DFT results

DFT-PBEsol predicts that AlCo in Pnma has a volume of 11.7 Å³/atom.

DFT-PBEsol gives Ga3InN3Sb in P3m1 a volume of 16.3 Å³/atom.

SG4 gives Nb6NiPt in Pm-3 a volume of 16.4 Å³/atom.

DFT-r2SCAN predicts that UB2C in Pmma has a volume of 10.7 Å³/atom.

HSE06+D3(BJ) predicts that Sb2TeZn in R3m has a volume of 29.3 Å³/atom.

PET-OMat-S (machine-learned potential) predicts that CrCoPt6 in P4mm (+2% biaxial strain in the (001) plane) has a volume of 15.0 Å³/atom.

DFT-PBEsol predicts that trirutile-type F6Li2Ti has a volume of 10.6 Å³/atom. In the lab, it shows a volume of 10.64 Å³/atom (diffraction).

optB88-vdW predicts that Se in Cmme (at 3 GPa) has a volume of 26.7 Å³/atom. As measured, Se (P21/c) at ambient pressure has a volume of 29.25 Å³/atom (150 K, diffraction).

DFT-r2SCAN predicts that Ba2SrCaP2O in Immm has a volume of 27.2 Å³/atom.

DFT-r2SCAN predicts that Mg2CdSn2S5 in R3m has a volume of 20.9 Å³/atom.

DFT-r2SCAN gives LiO6Pb2V in R3 a volume of 12.6 Å³/atom.

DFT-r2SCAN gives Ge2NiY6 in P-62m (+1% biaxial strain in the (10-10) plane) a volume of 25.3 Å³/atom.

r2SCAN+rVV10 predicts that BrCl3MoO in P1 has a volume of 23.7 Å³/atom.

rev-vdW-DF2 gives TaTe6Zr2 in C2/m a volume of 28.6 Å³/atom.

DFT-PBEsol gives Se2Si in C2/c a volume of 25.4 Å³/atom. When Se2Si (Ibam) is measured, the volume is 28.25 Å³/atom (diffraction).

DFT-PBEsol gives Fe2Co5Ni in I4/mmm (-1% uniaxial strain along [001]) a volume of 10.5 Å³/atom.